First-principles data

Formula	Space group	Method	Volume [Å³ per atom]	experimental value
SnFe₃	Fm3̄m	MACE-MPA-0 (machine-learned potential)	13.7	SnFe3 (P63/mmc): volume = 13.98 Å³/atom (diffraction)
PdNi₂Pt₂	Cm	DFT-LDA	12.9	-